DFT results

PBE+U run on Cu2Cr3O7 in P21/m finished: V/N = 11.0 A^3/atom
optB88-vdW run on ZrNbCN in R3m finished: density of states within about 0.2 eV of the Fermi energy = 0.333 states/eV per atom, average electron speed at the Fermi level = 6.613 10⁵ m/s
LDA run on ZrSnS4 in P2/m, monoclinic, +2% uniaxial strain along [001] finished: strain energy per atom = 2.716 meV/atom, σ (uniaxial, tension positive) = 2.021 GPa
HSE06@PBE run on In2Au2O3S3 in C2, monoclinic, +2% biaxial strain in the (100) plane, other dimensions held finished: theoretical minimum direct energy gap = 1.351 eV
LDA run on IrHf2NbO8 in Cmm2, orthorhombic, -1.2% uniaxial strain along [100] finished: mh* (harmonic average over directions) = 1.357 m0, strain energy per atom = 2.521 meV/atom, σ (uniaxial, tension positive) = -5.488 GPa
SevenNet-l3i5 (machine-learned potential) run on Cu2ScAlO4 in C2/m finished: B0 = 148 GPa
PBE+D3(BJ) run on In4Al3P7 in R3m, rhombohedral finished: effective mass of electrons = 0.11 m0
GW (G0W0 from PBE) run on ordered Ge0.25Si0.75O2 in P2/m, monoclinic, -2.4% uniaxial strain along [100] finished: theoretical minimum direct energy gap = 6.722 eV
r²SCAN run on Ru3Sb in Pm-3m, cubic finished: formation enthalpy = 0.31 eV/atom
SevenNet-0 (machine-learned potential) run on MoN in P63/mmc, hexagonal, +0.8% uniaxial strain along [11-20] finished: strain energy per atom = 0.463 meV/atom, σ (uniaxial, tension positive) = 1.782 GPa
rev-vdW-DF2 run on GaBS2 in P-6m2, hexagonal, +2.4% biaxial strain in the (0001) plane finished: V/N = 18.0 A^3/atom
SevenNet-0 (machine-learned potential) run on SrAg4SbBi in R3m, rhombohedral finished: formation enthalpy = -0.29 eV/atom
MACE-MPA-0 (machine-learned potential) run on Sr2ZrTiO6 in Amm2, orthorhombic finished: B0 = 123 GPa
PET-OMat-S (machine-learned potential) run on AuAs3 in P4/mmm, tetragonal finished: V/N = 20.3 A^3/atom
revPBE run on ZrMoO5 in Pm, monoclinic finished: formation enthalpy = -2.45 eV/atom
PET-OMAD-S (machine-learned potential) run on In2Si2O7 in C2/m, +2.25% biaxial strain in the (100) plane finished: V/N = 12.3 A^3/atom [experimental value: unstrained In2Si2O7 (C2/m): volume 11.89 Å³/atom (300 K, diffraction)]